When rhombohedral AgZn3ScO5 in R3m, rhombohedral is calculated with HSE06 hybrid DFT, the calculated band-gap energy is 2.64 eV.
We ran r2SCAN meta-GGA on tetragonal Na3CdOF3 in P4/mmm, tetragonal and found that its net magnetization is 0.00 μB per atom.
When an interstitial F atom in orthorhombic BeSiN2 in Pca2_1, orthorhombic is calculated with the study of a defect (r2SCAN, against HSE06's band edges), the defect formation energy (DFE) with EF at the center of the band gap, under defect-favoring growth conditions is 6.33 eV and the E_f(F_i) at EF = E_VBM + Eg/2 with μ_F at its elemental value is 2.04 eV.
When Fe4Sb2O9 in Pbam is calculated with r2SCANh, the ΔEf is -1.68 eV atom⁻¹.
When orthorhombic CuScHf2N4 in Cmmm, orthorhombic is calculated with r2SCAN meta-GGA, the net magnetization is 0.00 μB per atom.
We ran r2SCAN meta-GGA on Fe7Co8Al in Pm-3m and found that its mean atomic volume is 11.4 Å3/atom.
Measurements on GaF3 (R-3c) find a bulk modulus of 28 GPa (powder, angle-dispersive X-ray diffraction up to 10 GPa). We ran r2SCAN meta-GGA on orthorhombic GaF3 in Cmcm, orthorhombic and found that its K0 is 48 GPa.
When the (11-20) surface plane of rhombohedral RaBON in R-3c, rhombohedral is calculated with band alignment in G0W0 (on r2SCAN's bands) (remark: about 2.1 eV more on a face of like energy; the crystal distorts in a learned potential), the G₀W₀ ionization energy (IE) of the lowest-energy facet is 2.98 eV and the electron affinity from one-shot GW is -1.22 eV.
We ran r2SCAN+rVV10 on orthorhombic Na2Ni3Ge5 in Ibam, orthorhombic and found that its K0 is 89 GPa.
We ran r2SCAN meta-GGA on tetragonal Hf3Ge in I-4, tetragonal and found that its modulus of elasticity in shear is 73 GPa and its E is 183 GPa.
We ran DD-r2SCANH with spin-orbit coupling on orthorhombic KCuHfS3 in Cmcm, orthorhombic and found that its lowest direct band-to-band transition energy minus band gap in DD-r2SCANH is 0.03 eV.
We ran HSE06 hybrid DFT on rhombohedral CaPbScTaO6 in R3, rhombohedral and found that its calculated band-gap energy is 4.65 eV.